DFT results

At the DFT (r2SCAN) level, the (0 1 1) facet of CeHf7O16 (space group P1) shows a surface formation energy of 1.3 J/m2.

According to DFT (r2SCAN), Pt2IrTeSe5 (space group Pm) has a volume per atom of 23 A^3/atom.

At the r²SCAN+rVV10 level, CuCd3AlTe5 (space group C2221) shows a volume per atom of 31 A^3/atom.

According to DFT (r2SCAN), zinc-blende BeS (space group F-43m) has a κph,a (300 K, r2SCAN BTE) of 149.90 W/m·K, a BTE-calculated b-direction phonon thermal conductivity κph at 300 K in r2SCAN of 149.90 W/m·K, a lattice thermal conductivity along [001] at 300 K obtained by solving the BTE with r2SCAN force constants of 149.90 W/m·K, a MFP below which phonons contribute 50% of κ_lat at 300 K (r²SCAN, BTE) of 153.3 nm, an isotopically pure average lattice thermal conductivity at 300 K (r2SCAN, BTE) of 162.52 W/m·K and a r2SCAN BTE 4ph share of heat-carrying phonon scattering at T = 300 K of 5.1 %.

According to DFT (r2SCAN), Co3Be5B (space group P-62m) has a volume per atom of 8 A^3/atom.

According to DFT (r2SCAN), Ca2Cu9Au (space group Cmmm) has an electrical resistivity at 300 K of 7 μΩ-cm.

According to DFT (r2SCAN), Sc6RhN4 (space group I4/mmm) has a density ρ of 4.83 g/cm³, an E_compound − E_competing phases of 15 meV per atom, an atomisation energy per atom of 6.22 eV atom⁻¹ and a density of states at the Fermi energy of 0.23 per eV per atom.

At the Boltzmann equation in PET-MAD, on a structure that the potential relaxed and DFT didn't level, Y2W3O12 (space group P-1) (temperature: 300) shows a MLIP-BTE fraction of phonon thermal conductivity arising from intermode tunneling at 300 K of 34.70 %, a relative contribution of four-phonon processes to the scattering of heat-carrying modes at 300 K, from the Boltzmann transport equation with a machine-learned potential of 7.2 %, a phonon MFP at 50% of cumulative κL at 300 K from the Boltzmann transport equation with an MLIP of 7.6 nm, a κL along a at 300 K (MLIP, BTE) of 1.46 W/m·K, a lattice contribution to the thermal conductivity along b at 300 K (Boltzmann transport, ML interatomic potential) of 1.57 W/m·K and a c-axis κ_lat at 300 K from Boltzmann transport with a machine-learned force field of 1.35 W/m·K.

According to DFT (r2SCAN), Li8TaO6 (space group P-1) has a TD-DFT optical penetration depth δp at λ = 30.4 nm of 18.7 nm, a TD-DFT optical penetration depth δp at λ = 58.4 nm of 12.9 nm, a TDDFT reflectance at 30.4 nm of 0.59 % and a TDDFT reflectance at 58.4 nm of 4.6 %.

According to DFT (r2SCAN), Zn3BeSe4 (space group P-43m) has a Debye sound velocity of 2.89 km s⁻¹, a maximum sound velocity over all directions of 5.06 km s⁻¹, a minimum acoustic velocity v_min over all propagation directions of 2.11 km s⁻¹, a Zac (polycrystalline) of 24.2 MRayl and a Cahill–Watson–Pohl κL,min at T = 300 K of 0.67 W/m·K.

According to DFT (r2SCAN), SnGeSiO6 (space group P312) has a bulk modulus of 247 GPa.

At the hybrid DFT (HSE06) level, Na5Cu7O6 (space group Immm) (temperature: 300) shows a largest eigenvalue of the κl tensor at 300 K (HSE06 + BTE) of 2.23 W/m·K, an orientation-averaged phonon thermal conductivity at 300 K excluding phonon-isotope scattering (BTE with the HSE06 hybrid functional) of 1.96 W/m·K, a 4-phonon scattering normalised by total scattering for heat-transporting modes at 300 K (phonon Boltzmann equation, HSE06 hybrid DFT) of 9.4 %, a MFP below which phonons contribute 50% of κ_lat at 300 K (HSE06, BTE) of 29.2 nm, a HSE06 lattice thermal conductivity in the a direction at 300 K from the phonon BTE of 2.23 W/m·K and a BTE-calculated LTC along the b axis at 300 K using HSE06 of 1.74 W/m·K.

According to Boltzmann transport at a constant relaxation time (r²SCAN's bands fitted to HSE06's, with spin-orbit coupling), Li3Ti5Co3Ni2Ge5 (space group C2) has a maximum n-type power factor at 600 K (τ = 10 fs) of 21.1 μW/(cm K²), a (S²σ)_max for electron doping along the highest-PF axis (CRTA, τ = 10 fs, T = 600 K) of 38.4 μW/(cm K²), a p-type PF_max (600 K, τ = 10 fs) of 62.7 μW/(cm K²), a maximum p-type power factor along the best axis at 600 K (τ = 10 fs) of 73.6 μW/(cm K²), a conductivity effective mass m*c at 600 K for an electron concentration of 10²¹ cm⁻³ of 2.21 m0 and a thermoelectric power for 10²¹ electrons/cm³ at 600 K assuming a constant relaxation time of -127 μV K⁻¹.

According to hybrid DFT (HSE06), RbMgAsO4 (space group P21/m) has a calculated band gap of 5.5 eV.

At the HISS level, wurtzite BAs (space group P63mc) shows a calculated HISS band gap of 2.08 eV and a calculated Eg^dir − Eg (HISS) of 1.36 eV. Experiment gives BAs (cubic (zinc blende), F-43m) a band gap of 1.82 eV (single crystal, 300 K, UV-visible absorption).

At the r²SCAN+rVV10 level, the (1 1 1) facet of CsRu(CN)3 (space group P4bm) (remark: may be polar) shows a surface formation energy of 1.0 J/m2.